Simulation summary

## cubic Ni-Co-Al compound NiCoAl (F-43m), (001) in-plane biaxial strain of -2.25%, no out-of-plane cell relaxation
vdW-DF-C09 results
net spin moment: 0.32 μ_B/atom

## cubic lithium strontium indium telluride (Li3SrInTe4) (P-43m)
r²SCAN results
computed Eg^dir: 1.483 eV

## SnGe2Te2Se (P1)
PBEsol results
computed Eg: 0.27 eV

## orthorhombic Pd-Au-Co-Sn compound Pd3Au2CoSn2 (Pmm2)
PBEsol results
remark: not the ground state
heat of formation: -0.21 eV/atom

## monoclinic scandium copper indium oxide (ScCu2InO4) (C2/m), under biaxial strain of +2% in the (010) plane
r²SCAN results
energy difference ΔE with respect to the unstrained lattice: 9.510 meV/atom
average in-plane normal stress (+ tensile, − compressive): 5.851 GPa

## Hf2SnSiO8 (I-4m2)
PBEsol results
compression modulus: 212 GPa

## wurtzite InP (P63mc), -3% biaxial strain in the (11-20) plane
PBEsol results
remark: doubtful
me*: 0.07 mₑ
experiment: InP (P63mc): electron mass = 0.078 m_e (nanostructure, along c, magneto-photoluminescence up to 29 T)

## orthorhombic Ag-Cu-In compound Ag2CuIn (Pmm2)
PBEsol results
compression modulus: 112 GPa

## SnWO5 (Pmn21)
PBEsol results
volume per atom: 14.1 Å^3/atom

## rhombohedral barium zirconium oxide (BaZrO2) (R3m)
SevenNet-0 (machine-learned potential) results
compression modulus: 85 GPa

## cubic zirconia
PBE results
computed Eg: 3.40 eV
experiment: band gap = 5.8 eV (cubic fluorite, indirect)

## Sn3GeO8 (Cmmm)
rigid-ion Morse (force field) results
relative energy E_rel (reference: Pmm2 ordering): -12.95 meV/atom

## GaTaCGe (P3m1), at 1.5 GPa
r²SCAN results
electronic density of states near the Fermi level (within about 0.2 eV): 0.352 states/eV per atom

## orthorhombic hafnium vanadium antimonide (HfV2Sb3) (Cmcm)
PBE results
maximum atom-resolved spin moment: 0.490 Bohr magnetons

## trigonal Zn3STe2 (P3m1)
PBEsol results
Debye temperature from elastic constants: 248.5 K

## trigonal magnesium cadmium calcium oxide (MgCdCa2O4) (P3m1)
PET-OMat-S (machine-learned potential) results
lowest ω_opt(Γ) (< 0 if imaginary): 64.07 cm-1

## orthorhombic In2O3 (indium oxide) (Pbcn), under biaxial strain of +1% in the (001) plane
PBE results
computed Eg^dir: 0.716 eV
experiment: unstrained In2O3 (Ia-3): band gap = 2.6 eV

## orthorhombic AsNbO4 (Cmmm)
PBEsol results
density: 5.407 g/cc
⟨dNN⟩: 2.000 angstrom
unit-cell parameter a: 6.711 angstrom
b lattice parameter: 6.844 angstrom
cell length c: 3.100 angstrom
mean bond length between the As site and its 6 nearest neighbours: 2.101 angstrom

## orthorhombic La3GeN3O2 (Fmm2)
r²SCAN results
volume per atom: 14.8 Å^3/atom

## cubic calcium vanadium silver oxide (CaV4Ag3O12) (Im-3)
PBE+U results
volume per atom: 10.9 Å^3/atom

## trigonal cadmium zinc sulfide (CdZn3S4) (P3m1)
PBEsol results
hole conductivity effective mass (directional harmonic mean): 0.468 mₑ

## cubic scandium titanium oxide (ScTiO3) (Pm-3m), at 4 GPa
MACE-MPA-0 (machine-learned potential) results
remark: without LO-TO splitting
ω_max(Γ): 710 cm-1

## orthorhombic copper nickel chloride (CuNiCl4) (Cmmm), cell parameters taken from CuFeCl4
PBE results
electronic density of states near the Fermi level (within about 0.2 eV): 0.577 states/eV per atom
spin polarisation near the Fermi level: 76.32 %
maximum atom-resolved spin moment: 1.208 Bohr magnetons

## rhombohedral sodium lithium niobium sulfide (NaLiNb2S6) (R32)
MACE-MPA-0 (machine-learned potential) results
remark: without LO-TO splitting
ω_max(Γ): 394 cm-1